First-principles data

DFT-PBEsol run on cubic perovskite lead titanate finished: atomic volume = 12.1 Å³ per atom [observed: PbTiO3 (P4mm): volume = 12.62 Å³/atom (298 K, diffraction)]
DFT-PBE run on EuCO3 (R3m), at 12 GPa finished: atomic volume = 11.0 Å³ per atom
SevenNet-0+D3(BJ) (machine-learned potential) run on SnGe2SiO8 (C2/m) finished: atomic volume = 9.7 Å³ per atom
DFT-PBE run on Ni3Pd (P-6m2) finished: atomic volume = 12.2 Å³ per atom
DFT (LDA) run on tetragonal MgCu₂O₃ (P4mm) (remark: doubtful: it relaxed to a cell whose proportions differ from the given one's by over 8%) finished: atomic volume = 10.1 Å³ per atom [observed: MgCu2O3 (Pmmn): volume = 9.94 Å³/atom (diffraction)]
DFT-PBE run on orthorhombic ordered Sc₀.₈In₀.₂N (Immm) finished: atomic volume = 11.8 Å³ per atom
GFN1-xTB (tight binding) run on trigonal Sn₆O (P3̄1m), external pressure of 4 GPa finished: atomic volume = 17.7 Å³ per atom
DFT-PBEsol run on hexagonal HfMoN₂ (P6̄m2) finished: atomic volume = 10.5 Å³ per atom
PET-OMat-S (machine-learned potential) run on rhombohedral MnWF₆ (R3̄), +1.6% (0001) biaxial strain finished: atomic volume = 17.1 Å³ per atom
DFT-PBEsol run on monoclinic Na₃Li₃Cl₄I₂ (P2/m), +1.5% (100) biaxial strain finished: atomic volume = 22.8 Å³ per atom
BLYP run on rhombohedral KLiNb₂O₆ (R3) finished: atomic volume = 13.4 Å³ per atom
DFT-PBEsol run on MnRhGe (P-62m) finished: atomic volume = 14.3 Å³ per atom [observed: MnRhGe (Ima2): volume = 14.71 Å³/atom (diffraction)]
DFT (r2SCAN) run on Hf3ZrS8 (P-42m) finished: atomic volume = 20.3 Å³ per atom
PET-MAD-S 1.6 (machine-learned potential) run on Mg4SiGe (R-3m), +1.6% biaxial strain in the (0001) plane finished: atomic volume = 21.8 Å³ per atom
PET-OMAD-S (machine-learned potential) run on orthorhombic Cs₂AgInBr₃Cl₃ (Cmcm) finished: atomic volume = 30.5 Å³ per atom
DFT (LDA) run on rhombohedral ordered Sb₁.₅As₃.₅Ga₂ (R3m) (remark: doubtful: the cells may differ in a second way, such as a distortion that only some of them made, so their differences needn't come from the stated change) finished: atomic volume = 23.6 Å³ per atom
PBEsol+D3 run on lonsdaleite (carbon) (P6₃/mmc), external pressure of 6 GPa finished: atomic volume = 5.5 Å³ per atom [observed: C (P63/mmc) at ambient pressure: volume = 5.66 Å³/atom (diffraction)]
DFT-PBEsol run on Ti2CrCN2 (P-3m1) finished: atomic volume = 9.2 Å³ per atom
DFT-PBE run on cubic palladium ditelluride (Pa3̄), external pressure of 1 GPa finished: atomic volume = 25.4 Å³ per atom [observed: PdTe2 (P-3m1) at ambient pressure: volume = 23.90 Å³/atom (113 K, diffraction)]
DFT-PBE run on LaGaSc2O6 (R3) finished: atomic volume = 12.3 Å³ per atom
PET-OMAD-S (machine-learned potential) run on monoclinic Mo₃Ag (P2/m) finished: atomic volume = 15.6 Å³ per atom
DFT-PBE run on hexagonal SrAu₅ (P6/mmm) finished: atomic volume = 21.9 Å³ per atom [observed: volume = 21.10 Å³/atom (diffraction)]
r²SCAN+SOC run on cubic Li₂RhIn (F4̄3m), external pressure of 5 GPa finished: atomic volume = 14.5 Å³ per atom
PET-OMat-S (machine-learned potential) run on orthorhombic SrZrSi₂ (Amm2), +1% (001) biaxial strain finished: atomic volume = 23.2 Å³ per atom